Computed values

Be3PBi [Pmm2] | PBE | volume per atom 16 Å³/atom
ordered Sn0.25Ge0.5Si0.25O2 [Pmmm] | rigid-ion Morse (force field) | volume per atom 10 Å³/atom
ScHO2 [Cmc2_1] | vdW-DF-cx | volume per atom 10 Å³/atom
Ti2Co3Ga [P6_3/mmc] | SevenNet-0 (machine-learned potential) | volume per atom 13 Å³/atom
GeSi2 [P-3m1] | PET-MAD-S 1.6 (machine-learned potential) | volume per atom 21 Å³/atom
PbTiO3 [Amm2] | r2SCAN+rVV10 | volume per atom 12 Å³/atom; vs experiment: PbTiO3 (P4mm): volume 12.66 Å³/atom (90 K, diffraction)
Nb | PBE | volume per atom 18 Å³/atom; vs experiment: volume 17.98 Å³/atom (diffraction)
Ni3SnPbS2 [R-3m] | PBE | volume per atom 18 Å³/atom
In2GaN3 [Cmc2_1] | PBE | volume per atom 14 Å³/atom
Al2CS [R3m] | LDA | volume per atom 15 Å³/atom
Ta3Nb2VN6 [P3] | MACE-MPA-0 (machine-learned potential) | volume per atom 11 Å³/atom
SrPtAs [P63/mmc] | PBE | volume per atom 24 Å³/atom
ordered Cd0.5Zn0.5O [R3m] | PBE | volume per atom 14 Å³/atom
ScInGa2Al2N6 [Cm] | r2SCAN | volume per atom 12 Å³/atom
NiCoPd6 [P4/mmm] | SevenNet-l3i5 (machine-learned potential) | volume per atom 15 Å³/atom
ZrSiGeO6 [P2] | PBEsol | volume per atom 18 Å³/atom
CaMgCr4O8 [F-43m] | PBEsol (remark: not the ground state) | volume per atom 11 Å³/atom
Si3H [P-3m1] | rev-vdW-DF2 | volume per atom 18 Å³/atom
GaBiO3 [R3c] | MACE-MPA-0 (machine-learned potential) | volume per atom 13 Å³/atom
B2AsN [P-4m2] | PBEsol | volume per atom 9 Å³/atom
KNaPb7 [P3m1] | LDA | volume per atom 33 Å³/atom
HfZr4Ta3S16 [P3m1] | PBE+D3(BJ) | volume per atom 20 Å³/atom
Pd2Ni3 [Immm] | PBEsol | volume per atom 12 Å³/atom
cubic SrZrO3 [Pm-3m] | SevenNet-l3i5 (machine-learned potential) | volume per atom 15 Å³/atom; vs experiment: SrZrO3 (Pnma): volume 13.79 Å³/atom (diffraction)